DFT results

| formula | space group | case | functional | remark | result | lab value |
|---|---|---|---|---|---|---|
| cubic niobium-three-tin | - | +3% (001) biaxial strain, out-of-plane dimension fixed | LAK | - | near-Fermi-level density of states (DOS, window half-width ≈ 0.2 eV) 1.169 states/eV per atom | - |
| Sc4ZrAg5 | P4/mmm | - | PET-OMat-S (machine-learned potential) | - | polycrystalline shear modulus in the Voigt-Reuss-Hill approximation 24.00 GPa; Hill Young's modulus E_H 65.62 GPa; stiffness matrix element C11 95.40 GPa; stiffness matrix element C12 74.35 GPa; stiffness matrix element C13 76.11 GPa; stiffness matrix element C33 95.67 GPa | - |
| AgGaGeSe4 | I-4 | - | r2SCANh | - | calculated minimum direct band gap 2.282 eV | Ag0.5Ga0.5Ge0.5Se2 (alloy, I-42d): band gap = 1.85 eV (optical absorption) |
| Ir2GaB | Cmcm | - | MS1 | doubtful: it includes the strain energy of another functional's geometry | formation enthalpy -0.25 eV per atom | - |
| VOCl (vanadium oxymonochloride) | - | isolated sheet | DFT (LDA) | - | vacuum work function 5.27 eV | - |
| BeAg2PbS4 | I-42m | - | PET-MAD-S 1.6 (machine-learned potential) | - | lowest zone-center optical phonon frequency (negative if imaginary) 48.38 cm-1 | - |
| KN3 | R-3m | - | MACE-MPA-0 (machine-learned potential) | - | B_0 26 GPa | KN3 (I4/mcm): bulk modulus = 18.6 GPa (powder, X-ray equation of state) |
| CuB2SiO6 | R-3 | - | AM05+SOC | - | near-Fermi-level density of states (DOS, window half-width ≈ 0.2 eV) 0.485 states/eV per atom; largest atomic spin magnetic moment 0.650 Bohr magnetons; maximum magnitude of the site-projected orbital moment 0.091 Bohr magnetons | - |
| Hf3SnS5Se3 | P3m1 | - | DFT (LDA) | doubtful: it includes the strain energy of another functional's geometry | formation enthalpy -1.31 eV per atom | - |
| IrPt3 | Pm-3m | - | DFT-r2SCAN | - | ρ_calc 21.42 g/cm³; nearest-neighbor distance averaged over all atoms 2.772 Å; lattice parameter along the a axis 3.921 Å; avg. NN distance at the Pt site (12 neighbors) 2.772 Å | - |
| Zn2CdSe3 | Cmc21 | - | DFT-HSE06 | - | lowest zone-center optical phonon frequency (negative if imaginary) 46.50 cm-1 | - |
| hcp Pt | P63/mmc | - | CHGNet 0.3.0 (machine-learned potential) | - | volume 15.7 Å3/atom | Pt (Fm-3m): volume = 15.09 Å³/atom (diffraction) |
| MnFeCo3Ni3 | Cmmm | - | SevenNet-l3i5 (machine-learned potential) | - | polycrystalline shear modulus in the Voigt-Reuss-Hill approximation 85.01 GPa; Hill Young's modulus E_H 221.5 GPa; Γ-point frequency of the computational cell's topmost phonon branch 298.1 cm-1; ΔE vs. C2/m order -9.548 meV/atom; Poisson's ratio (Hill) 0.303; longitudinal sound velocity v_l (polycrystalline) 5.843 km/s | - |
| GaPbBi2 | Fm-3m | on the lattice of GaSnBi2 | DFT-HSE06 | doubtful | near-Fermi-level density of states (DOS, window half-width ≈ 0.2 eV) 0.548 states/eV per atom; average electron speed at the Fermi level 11.21 10⁵ m/s | - |
| C2H3N | P21/c | at 1.5 GPa | rVV10 | - | lowest zone-center optical phonon frequency (negative if imaginary) 90.22 cm-1 | - |
| BaCa3Rh6Cu2 | R3m | - | r2SCAN+SOC | - | near-Fermi-level density of states (DOS, window half-width ≈ 0.4 eV) 0.868 states/eV per atom | - |
| CsCdCoH6 | P312 | under an applied pressure of 9 GPa | DFT-r2SCAN | - | volume 11.4 Å3/atom | - |
| Mg2Ir3Ga | R-3m | - | DFT-PBEsol | without LO-TO splitting | ω_max(Γ) 327 cm-1 | - |
| Sr2CuPBi | P21/m | - | DFT-PBEsol | - | B_0 37 GPa | - |
| Ta4Rh | I4/m | (001)-plane biaxial strain: +1.5% | BEEF-vdW | - | calculated energy gap 0.00 eV | - |
| Ru2As2TeSe | P-1 | on the lattice of Fe2As2TeSe | MS-B86bl | doubtful | m_h* (harmonic average over directions) 0.583 m₀ | - |
| CuZr | Pm-3m | +3% uniaxial strain along [111] | AM05 | - | near-Fermi-level density of states (DOS, window half-width ≈ 0.2 eV) 1.383 states/eV per atom; average electron speed at the Fermi level 2.976 10⁵ m/s | - |
| CsKHgPb | Ama2 | - | DFT-PBEsol | - | m_h* (harmonic average over directions) 0.751 m₀; polycrystalline shear modulus in the Voigt-Reuss-Hill approximation 5.12 GPa; Hill Young's modulus E_H 13.45 GPa; Poisson's ratio (Hill) 0.313; longitudinal sound velocity v_l (polycrystalline) 1.810 km/s | - |
| Mn2Rh3Sb | P-3m1 | - | mBEEF | doubtful: it includes the strain energy of another functional's geometry | formation enthalpy -0.56 eV per atom | - |
| Ti5Co6Cu | Immm | - | HSEsol | - | calculated energy gap 0.00 eV | - |
| Pd4In3 | R-3 | - | HSE12s | - | near-Fermi-level density of states (DOS, window half-width ≈ 0.4 eV) 0.283 states/eV per atom | - |
| Pt4Co4Al | I4/mmm | - | DFT-r2SCAN | - | lowest zone-center optical phonon frequency (negative if imaginary) 99.91 cm-1 | - |
| ordered LaPd2Ga0.5Al1.5 | P-4m2 | - | DFT-HSE06 | doubtful | near-Fermi-level density of states (DOS, window half-width ≈ 0.2 eV) 0.575 states/eV per atom | - |
| Ruddlesden-Popper Sr2MoO4 | - | shear strain of +1.2% between the [110] and [001] directions | PBEsol+DMFT | - | long-time d-shell moment in the paramagnet (maximum over sites) 0.852 Bohr magnetons; largest instantaneous d-electron local moment 1.848 Bohr magnetons; mass enhancement m*/m 2.010 | - |
| Ru5Ir | P4/mmm | - | DFT-r2SCAN | - | near-Fermi-level density of states (DOS, window half-width ≈ 0.2 eV) 0.966 states/eV per atom | - |
| Sc2Zr3Co2 | C2/m | under an applied pressure of 3 GPa | DFT-HSE06 | - | volume 19.0 Å3/atom | - |
| ordered TaMo0.5W0.5S4 | Pmm2 | - | r2SCAN-L | - | calculated energy gap 0.00 eV | - |